Formula	Symmetry	System	expt.	Theory	Remark	Result
ZrHf$_{3}$O$_{8}$	Pmm2, no. 25	neutral oxygen vacancy (site 3 of 6), 24-atom supercell, elemental reference states	-	SevenNet-0+D3(BJ) (machine-learned potential)	-	formation energy 6.69 eV
NiCoSi(110)	Pnma, no. 62	film thickness 7.3 Å	-	DFT-r2SCAN	-	surface energy 2.19 J/m²
fergusonite lanthanum niobate	-	-	band gap 4.35 eV (monoclinic fergusonite, powder, UV-vis diffuse reflectance)	SCAN+rVV10	-	computed widest gap near the Fermi level 4.383 eV; computed gap between filled and empty levels 4.383 eV
PdRh$_{8}$	I4/mmm, no. 139	-	-	DFT-PBEsol	-	bulk modulus 284 GPa
MoYN$_{3}$	Pmc2$_{1}$, no. 26	-	-	HSE12s	-	computed band gap 2.01 eV
Y2HfP3	I4/mmm	(001) surface, 16.3 Å film	-	r2SCAN+SOC	-	density of states within about 0.2 eV of the Fermi level 0.283 states/eV per atom
Ca5Ga	P4/mmm	(110) surface, 10.6 Å film	-	DFT-PBEsol	-	density of states within about 0.2 eV of the Fermi level 1.021 states/eV per atom
WNb$_{3}$CN$_{3}$	P3m1, no. 156	oxygen-on-nitrogen substitution (site 1 of 3), 1 in every 12 substituted	-	DFT-r2SCAN	-	substitution energy -1.56 eV
SnCu$_{2}$MgSe$_{4}$	P$\bar{4}$2m, no. 111	-	-	MACE-MPA-0 (machine-learned potential)	-	elastic constant C44 24.36 GPa; Poisson's ratio (Hill average) 0.341
Al$_{3}$MoSc$_{4}$	I4/mmm, no. 139	neutral scandium vacancy, 32 atoms/cell	-	DFT-HSE06	-	density of states within about 0.4 eV of the Fermi level 0.463 states/eV per atom
AgCo$_{4}$Se$_{8}$	F$\bar{4}$3m, no. 216	-	-	PBEsol+DMFT	-	largest lasting moment of a d shell in the paramagnet 0.100 μB; largest instantaneous moment of a d shell 1.360 μB; mass enhancement of the quasiparticles 1.157
ZnIr$_{3}$W$_{2}$	P4/mmm, no. 123	-	-	MS-PBEl	doubtful	density of states within about 0.4 eV of the Fermi level 0.458 states/eV per atom
B$_{4}$C$_{2}$SeS	I$\bar{4}$, no. 82	-	-	PBEsol+D3(BJ)	-	median energy of the optical transitions 6.852 eV
NaAlP2Se6	-	neutral Al vacancy in a sheet, 40-atom cell	-	DFT-HSE06	-	computed widest gap near the Fermi level 2.278 eV; net spin moment of the cell 3 μB; largest spin moment on one atom 0.246 μB
Pt$_{5}$Rh$_{2}$Mo$_{2}$	C2/m, no. 12	-	-	TASK	-	density of states within about 0.2 eV of the Fermi level 0.789 states/eV per atom
RhFrF$_{6}$	R$\bar{3}$, no. 148	-	-	DFT-HSE06	-	magnetic moment 0.25 μB per atom